First-principles data

Task: estimate the r²SCAN+rVV10 result for RbZnO [Immm].
Answer: K/G 3.20, P-wave velocity VP 3.43 km s⁻¹, vt 1.61 km s⁻¹, mean sound speed 1.81 km s⁻¹, TD 186 K and minimum lattice thermal conductivity 0.44 W/(m·K)

Q: What does r²SCAN+rVV10 give for Ni2ZrTe3 [P2_1/m]?
A: The magnitude of the Ni spin magnetic moment with spin-orbit coupling is 0.29 μB and the net spin magnetic moment including spin–orbit interaction is 0.75 μB per formula unit.

Q: What does r²SCAN+rVV10 give for TaSeS [P-3m1]?
A: The hyperbolic window width is 0.23 eV and the mean imaginary dielectric constant ε₂ due to interband transitions at wavelengths of 800 to 2500 nm is 2.1.

Task: estimate the DFT (r2SCAN) result for ThCr2Si2-type ScCo2Si2.
Answer: real part of the dielectric function at 633 nm -4.1 and imaginary part of the dielectric function at 633 nm 14

Task: estimate the r²SCAN + spin-orbit coupling result for adamite (Zn2(AsO4)(OH)).
Answer: r²SCAN energy gap with spin-orbit interaction 2.80 eV

Task: estimate the DFT (r2SCAN) result for La3RuIn [P6_3/mmc].
Answer: lightness (L*) 76, a* value 6, colour coordinate b* 2 and C* (CIELAB color) 6

Q: What does DFT (r2SCAN) give for KMoSbO5 [P21/c]?
A: The 5p-projected electron count per Sb site in the occupied bands is 1.5, the barycentre of the filled part of the Sb 5p band referenced to the valence band edge Ev is -3.19 eV, the 2p-projected electron count per O site in the occupied bands is 4.9 and the barycentre of the filled part of the O 2p band referenced to the valence band edge Ev is -2.47 eV.

Task: estimate the DFT (r2SCAN) result for VFe6Al [P4/mmm].
Answer: C11 294 GPa, C12 27.6 GPa, C13 130 GPa, C33 239 GPa, C44 119 GPa and C66 42.3 GPa

Task: estimate the DFT (r2SCAN) result for Sc8C3O [R-3m].
Answer: reflectance dip wavelength 450 nm and reflectivity at the bottom of the spectral dip 28 %

Q: What does DFT (r2SCAN) give for TiNbSi2As2 [P4mm]?
A: The volume is 16 Å³ per atom.

Task: estimate the DFT (r2SCAN) result for Ca2PtAs2 [C2/m].
Answer: 5d-projected electron count per Pt site in the occupied bands 9.2, centre of gravity of the occupied Pt 5d states with respect to the Fermi energy -3.76 eV, 4s-projected electron count per As site in the occupied bands 1.7, centre of gravity of the occupied As 4s states with respect to the Fermi energy -11.77 eV, 4p-projected electron count per As site in the occupied bands 4.2 and centre of gravity of the occupied As 4p states with respect to the Fermi energy -3.70 eV

Task: estimate the hybrid DFT (HSE06) result for CsV4Se8O24Cl [I4].
Answer: calculated smallest direct band-gap energy Eg,dir 3.33 eV

Q: What does r²SCAN+rVV10 give for OsBr5Cl [P-1]?
A: The NN Os–Cl separation is 2.28 Å, the NN Os–Br separation is 2.44 Å and the closest Br–Br contact distance is 2.58 Å.

Task: estimate the DFT (r2SCAN) result for ScMnCoP2 [I-4m2].
Answer: interband part of Im ε(ω) at a photon energy of 3 eV 14 and interband part of Im ε(ω) at a photon energy of 5 eV 11

Task: estimate the DFT (r2SCAN) result for Y2Pd3CuSn4 [P-4m2].
Answer: unscreened Drude plasma energy 5.15 eV, minimum unscreened ħω_p over polarizations 4.80 eV, ħω of the lowest plasmon 13.11 eV, −Re(ε)/Im(ε) at a wavelength of 633 nm 0.28, solar absorptance at zero transmittance 41 % and daylight transmittance of a 10 nm film 34 %

Q: What does DFT (r2SCAN) give for hexagonal ZrO [P-62m]?
A: The maximum ρλ over the transport axes is 351 ×10⁻¹⁶ Ω m².

Q: What does DFT (r2SCAN) give for ScPdAs [Pnma]?
A: The NN Pd–As separation is 2.52 Å and the NN Sc–As separation is 2.75 Å.

Q: What does DFT (r2SCAN) give for KVO2F2 [P2_1/m]?
A: The volume is 15 Å³ per atom.

Q: What does DFT (r2SCAN) give for Hf2ZrInN [P4/mmm]?
A: The calculated electronic band gap Eg with SOC included is 0.00 eV.

Task: estimate the r²SCAN+rVV10 result for Ag2MnAlTe4 [I-4].
Answer: volume 30 Å³ per atom

Task: estimate the DFT (r2SCAN) result for MgNi4Si6 [I-42m].
Answer: mean net atomic charge of Mg from Bader analysis 1.63 e, mean net atomic charge of Ni from Bader analysis -0.84 e and mean net atomic charge of Si from Bader analysis 0.29 e

Q: What does hybrid DFT (HSE06) give for Sm3MnAlS7 [P6_3] (remark: 4f levels left out)?
A: The calculated energy gap is 2.8 eV.

Q: What does DFT (r2SCAN) give for CaMgAgIn [F-43m]?
A: The mean net atomic charge of Ca from Bader analysis is 1.31 e, the mean net atomic charge of Mg from Bader analysis is 1.43 e, the mean net atomic charge of Ag from Bader analysis is -1.23 e and the mean net atomic charge of In from Bader analysis is -1.51 e.

Task: estimate the DFT (r2SCAN) result for tricalcium phosphate [P2_1/c].
Answer: volume 16 Å³ per atom
When Ca3(PO4)2 (R-3m) is measured, the volume is 11.42 Å³/atom (diffraction).